Within DFT-HSE06, monoclinic Ba2BiTaO6 (-1.5% uniaxial strain along [010]) is found to have a computed VBM–CBM gap of 3.43 eV. When Ba2BiTaO6 (R-3) is measured, the band gap is 3.2 eV (film, 40 nm, optical absorption).
Within DFT-HSE06, CdSnBi2 intermetallic (Fm-3m) is found to have a computed VBM–CBM gap of 0.00 eV.
Within DFT-HSE06, CsK2RhO2 (I4/mmm) (+3% biaxial strain in the (001) plane, other dimensions held) is found to have a computed VBM–CBM gap of 2.65 eV.
BiSbSe3 (Pm) was studied in DFT-HSE06, where its computed VBM–CBM gap equals 0.87 eV.
Within RS-DDH, SnSiO4 (P63) is found to have a computed VBM–CBM gap of 7.32 eV.
Within DFT-HSE06, La4SbP2Te (P2/m) is found to have a computed VBM–CBM gap of 0.00 eV.
Within LAK, SnPbSi4CGe5 (R3) (+2.4% biaxial strain in the (0001) plane) is found to have a computed VBM–CBM gap of 0.00 eV.
Within HSEsol, GaSiP (R3m) is found to have a computed VBM–CBM gap of 1.57 eV.
LuCrRh6 intermetallic (P4/mmm) was studied in MS0, where its computed VBM–CBM gap equals 0.00 eV.
Within DFT-HSE06, ZrPtSi (Pnma) (+1% uniaxial strain along [001]) is found to have a computed VBM–CBM gap of 0.00 eV.
Within DFT-HSE06, Cu2MgGeS2Se2 (C2) is found to have a computed VBM–CBM gap of 1.71 eV.
Within DFT-HSE06, tetragonal SrTiO3 (I4/mcm) is found to have a computed VBM–CBM gap of 3.36 eV. In the lab, it shows a band gap of 3.26 eV (perovskite, single crystal, 3 K, optical absorption).
InSbSSe2 (P3m1) was studied in HSE06+D3(BJ), where its computed VBM–CBM gap equals 0.84 eV.
BaCa2ZnSi2O8 (P-3m1) was studied in DFT-r2SCAN, where its computed VBM–CBM gap equals 5.38 eV.
Within AM05, Ag2O (argentous oxide) (Imma) is found to have a computed VBM–CBM gap of 0.00 eV. Experiment gives Ag2O (Pn-3m) an optical gap of 1.34 eV (roughly, from a Tauc plot that assumes an indirect gap, at an unstated temperature, by diffuse reflectance, on a powder).
Within DFT-HSE06, In3BSb4 (P4/mmm) is found to have a computed VBM–CBM gap of 0.00 eV.
Within r2SCAN+D3(BJ), delafossite silver aluminum oxide (R-3m) is found to have a computed VBM–CBM gap of 1.90 eV. Experimentally, it has a band gap of 3.2 eV (3-layer polytype, powder, diffuse reflectance).
B1 thallous chloride (-2% biaxial strain in the (110) plane) was studied in DFT-PBEsol, where its computed VBM–CBM gap equals 1.93 eV. Experiment gives unstrained TlCl (Pm-3m) a band gap of 3.22 eV (indirect).
Within WC, Ba2CaCu2Tl2O8 (I4/mmm) is found to have a computed VBM–CBM gap of 0.00 eV.
Within DFT-HSE06, V2Pd3Pt3 (Pmmm) (on the lattice of Nb2Pd3Pt3) is found to have a computed VBM–CBM gap of 0.00 eV.
Ag2MnSiSSe3 (Cm) was studied in DFT-HSE06, where its computed VBM–CBM gap equals 1.81 eV.
Hg4SiGe3 (R3m) (on the lattice of Sn4SiGe3) was studied in r2SCAN-L, where its computed VBM–CBM gap equals 0.00 eV.
Ca2Ni3Ga intermetallic (R-3m) was studied in DFT-HSE06, where its computed VBM–CBM gap equals 0.00 eV.
Pd2Si (P-62m) was studied in HISS, where its computed VBM–CBM gap equals 0.00 eV. In the lab, Pd2Si (P-62m) shows a band gap of 0 eV (a metal, no gap).
Within PBEsol+DMFT, CuCrTe2 (R-3m) (at 6 GPa) is found to have a computed VBM–CBM gap of 0.00 eV.
HfFePb2O6 (Fm-3m) was studied in DFT-r2SCAN, where its computed VBM–CBM gap equals 0.00 eV.
GeCl2F (I4/mmm) was studied in DFT-HSE06, where its computed VBM–CBM gap equals 2.06 eV.
Within HSE12s, GeSb2Se2Te2 (R-3m) is found to have a computed VBM–CBM gap of 0.00 eV.
Within DFT-HSE06, Zn3HgCd6S2Te8 (P1) is found to have a computed VBM–CBM gap of 1.30 eV.
Mg2Pt2ZnIn intermetallic (P-4m2) (at 4 GPa) was studied in WC, where its computed VBM–CBM gap equals 0.00 eV.
In5AlP4Sb2 (P3m1) (on the lattice of In5AlAs4Sb2) was studied in DFT-r2SCAN, where its computed VBM–CBM gap equals 0.00 eV.
Within DFT-HSE06, LaRhPtSi2 (P4/nmm) is found to have a computed VBM–CBM gap of 0.00 eV.